Computed values

formula & symmetry & theory & atomic volume [Å3/atom] & experimental value \\
\hline
Y$_{5}$Mo$_{2}$O$_{12}$ & C2 & r2SCAN+U+rVV10 & 13.1 & Y5Mo2O12 (C2/m): volume = 13.10 Å³/atom (diffraction) \\